Ta3Nb2N5 in Cm by MACE-MPA-0 (machine-learned potential) → volume 10.9 Å^3/atom
CuAgTa₂O₆ in R32, No. 155 by MACE-MPA-0 (machine-learned potential) → volume 11.9 Å^3/atom
Al2CdSe4 in Fd-3m by PBEsol → hole effective mass (harmonic mean over directions) 0.530 m_0
ordered GaSe₀.₇₅S₀.₂₅, free-standing 2D crystal, isotropic in-plane strain of +0.5% by HSEsol → ionization potential 6.51 eV
lithium chloride in P6₃mc, No. 186 by PBEsol (remark: without LO-TO splitting) → highest phonon wavenumber at q = 0 (without LO–TO splitting) 372 cm⁻¹ [measured: LiCl (Fm-3m): highest zone-centre phonon = 201 cm⁻¹ (film, far-infrared transmission)]
MnVO4 in Cmmm by PET-OMat-S (machine-learned potential) → bulk modulus B 203 GPa
Li₂NiH₄ in I4/mmm, No. 139 by HSE06 → theoretical band-gap energy 1.89 eV
PbCaSn₂O₆ in P4/mmm, No. 123 by SevenNet-0 (machine-learned potential) (remark: without LO-TO splitting) → highest phonon wavenumber at q = 0 (without LO–TO splitting) 744 cm⁻¹
ordered AlSb₀.₅As₀.₅ in P3m1, No. 156 by PBE → Voigt–Reuss–Hill shear modulus 32.35 GPa, polycrystalline Young's modulus (Hill) 81.47 GPa, elastic constant C11 103.0 GPa, elastic constant C12 36.71 GPa, elastic constant C13 26.82 GPa
Ba₃ZrTi₂O₉ in P4mm, No. 99, +1.5% (001) biaxial strain by PBEsol → volume 13.5 Å^3/atom
gallium nitride, +1.5% equibiaxial strain in (0001), other strain components zero by GW (G0W0@PBE) → theoretical band-gap energy 2.66 eV [measured: unstrained GaN (2H, P63mc): band gap = 3.39 eV (300 K)]
YSc2N3 in Immm by rev-vdW-DF2 → volume 12.5 Å^3/atom
Cs₃AuS in P6₃/mmc, No. 194 by SevenNet-l3i5 (machine-learned potential) (remark: doubtful: it relaxed to a cell whose proportions differ from the given one's by over 8%; without LO-TO splitting) → highest phonon wavenumber at q = 0 (without LO–TO splitting) 233 cm⁻¹
SnGeSi2O8 in P1, +3% biaxial strain in the (001) plane by PBE → total energy per atom referenced to zero strain 8.407 meV/atom, average in-plane normal stress (+ tensile, − compressive) 3.027 GPa
tin monoxide in Cmce, No. 64, Cmca starting structure by HSE06@PBE → theoretical band-gap energy 2.15 eV [measured: SnO (P4/nmm): band gap = 0.7 eV]
Li3Al2 in R-3m, +1% biaxial strain in the (0001) plane by RPBE → density of states N(E) averaged over approximately EF ± 0.2 eV 0.204 states/eV per atom, total energy per atom referenced to zero strain 1.093 meV/atom, average in-plane normal stress (+ tensile, − compressive) 1.167 GPa
ZrWGe4 in P2 by PBE → density of states N(E) averaged over approximately EF ± 0.4 eV 0.351 states/eV per atom
L12 ScIr3 in Pm-3m by PBE → density of states N(E) averaged over approximately EF ± 0.2 eV 1.056 states/eV per atom, average electron speed at the Fermi level 3.976 10⁵ m/s, intraband plasma frequency ωp (isotropic average) 6.303 eV, ⟨ρλ⟩ (orientational average) 6.246 10⁻¹⁶ Ω m²
SnSi2Ge3 in P3m1, -0.5% uniaxial strain along [1-100] by PBEsol → lattice constant a 4.045 Å, lattice constant c 9.954 Å, mass density 4.609 g/cm^3, average nearest-neighbour interatomic distance 2.433 Å, minimum distance from Ge to its nearest neighbors 2.399 Å, maximum distance from Ge to its first-shell neighbors 2.637 Å
ordered MgGe₀.₅Sn₀.₅O₃ in Cc, No. 9, +1% (100) biaxial strain by r2SCAN → volume 12.9 Å^3/atom
MgGeSn₂N₄ in I4̄, No. 82 by PET-MAD-S 1.6 (machine-learned potential) → elastic constant C11 167.2 GPa, elastic constant C12 83.68 GPa, elastic constant C13 105.9 GPa, elastic constant C33 137.0 GPa, elastic constant C44 -378.8 GPa
ordered W₀.₅Mo₀.₅ in Cmme, No. 67 by PBE → density of states N(E) averaged over approximately EF ± 0.2 eV 0.548 states/eV per atom, average electron speed at the Fermi level 7.379 10⁵ m/s
MgZrS3 in P1 by r2SCAN → hole effective mass (harmonic mean over directions) 1.310 m_0
MnBi₂Te₄, free-standing 2D crystal by PBEsol → ionization potential 4.83 eV